Computed values

* SnGeC₁₄ (space group P4̄m2, #115): GFN1-xTB (tight binding) volume 7.3 Å³/atom
* Ni₄SiGe₃ (space group Pm, #6), -2.25% (010) biaxial strain: SevenNet-l3i5 (machine-learned potential) volume 13.0 Å³/atom
* Ga₃InSb₄ (space group R3m, #160): DFT-r2SCAN volume 30.4 Å³/atom
* AlInPSb (space group R3m, #160), ε_[112̄0] = +2%, uniaxial: MACE-MPA-0+D3(BJ) (machine-learned potential) volume 27.2 Å³/atom
* ZnSnO2 (space group P4/nmm), at 4 GPa: DFT (LDA) volume 15.5 Å³/atom
* TiSnTa₂O₈ (space group I4̄2m, #121): r2SCAN+rVV10 volume 11.4 Å³/atom
* CaBa₄O₅ (space group I4/mmm, #139), +0.8% (100) biaxial strain: PET-OMat-S+D3(BJ) (machine-learned potential) volume 20.5 Å³/atom
* Hf₂SrBaO₆ (space group Fm3̄m, #225), -0.8% (110) biaxial strain: DFT-PBEsol volume 13.9 Å³/atom
* SiC (space group P6₃/mmc, #194): vdW-DF-C09 volume 8.6 Å³/atom [measured: SiC (R3m): volume = 10.35 Å³/atom (diffraction)]
* MoCrC₂ (space group R3̄m, #166), +2% (0001) biaxial strain: rSCAN volume 9.9 Å³/atom
* Zn₃MgO₄ (space group Amm2, #38), ε_[010] = -3.6%, uniaxial: DFT-PBEsol volume 11.7 Å³/atom
* ScNi2Si2 (space group I4/mmm): DFT-PBE volume 14.0 Å³/atom
* MoTiSe₂Te₂ (space group P6̄m2, #187): PBE+D3(BJ) volume 22.2 Å³/atom
* KYCoO3 (space group Imm2): MACE-MPA-0 (machine-learned potential) volume 14.0 Å³/atom
* rock-salt FeO, rock-salt (B1) input geometry: DFT-PBEsol volume 9.6 Å³/atom [measured: volume = 10.12 Å³/atom (298 K, diffraction)]
* TiMo2NiSi4 (space group Pm), -2% uniaxial strain along [100]: SevenNet-0 (machine-learned potential) (remark: doubtful: it relaxed to a cell whose proportions differ from the given one's by over 8%) volume 13.7 Å³/atom